Computed values

Formula  Space group  System  observed  Functional  Remark  Atomic volume [Å3/atom]
trigonal RbMgTeI  P3m1  -  -  mBEEF  -  41.0
rhombohedral YAlCO  R3̄m  -  -  r2SCAN  -  13.4
GdLuCo2Si2  Imma  -  -  PBEsol  -  16.4
tetragonal Y₂NiPtC  P4/mmm  -  -  PBEsol  -  17.2
orthorhombic LaAg₂ZnIn  Cmcm  -  -  PET-OMAD-S (machine-learned potential)  doubtful: it relaxed to a cell whose proportions differ from the given one's by over 8%  22.1
cubic ScLaNi₄  F4̄3m  -  -  r²SCAN+rVV10  -  14.7
In2Bi2Se5  P-3m1  -3% biaxial strain in the (0001) plane  -  HSE06+D3(BJ)  -  25.0
orthorhombic Ga₂InAsSb₂  Imm2  -  -  r2SCAN  -  28.8
rhombohedral PbBrI  R3̄m  at 2 GPa  -  SevenNet-0+D3(BJ) (machine-learned potential)  -  34.9
triclinic Mg₂PbSiPAs₃  P1  -  -  r2SCAN  -  25.5
RbIn4  I4/mmm  -  -  PET-MAD-S 1.6 (machine-learned potential)  -  30.9
rhombohedral Sc₂In₂AlN₅  R3m  -  -  PET-OMAD-S+D3(BJ) (machine-learned potential)  -  10.9
HfZrTiS6  Cm  +2.4% uniaxial strain along [010]  -  r²SCAN+D3(BJ)  -  21.8
orthorhombic AgNCO  Cmcm  -  -  MACE-MPA-0+D3(BJ) (machine-learned potential)  doubtful: it relaxed to a cell whose proportions differ from the given one's by over 8%  15.5
trigonal ScTlSnBr₆  P312  uniaxial strain ∥ [11̄00]: -1.5%  -  SevenNet-l3i5 (machine-learned potential)  -  38.7
Fe3N  P6322  -  volume = 10.58 Å³/atom (diffraction)  optB86b-vdW  -  9.9
monoclinic Pb₄Cd₂Se₃S₃  C2  -  -  r2SCAN  -  25.9
BN  P-6m2  -  BN (F-43m): volume = 5.91 Å³/atom (diffraction)  r²SCAN+rVV10  -  8.8
Au2PdSn  R3m  -  -  HSE03  -  20.1
tetragonal MnNbPt₂  P4/mmm  -  -  MS-B86bl  -  14.9
triclinic KAgCdSeS  P1̄  -  -  PET-MAD-S 1.6+D3(BJ) (machine-learned potential)  -  26.7
monoclinic LiTi₂C  Cm  -  -  HSE06  -  15.1
rhombohedral In₂Ga₃P₃As₂  R3m  ε_biax = +0.5% in the (112̄0) plane  -  PBEsol  -  23.4
CuGa3As2Se2  P-4m2  -  -  r²SCAN0  -  22.0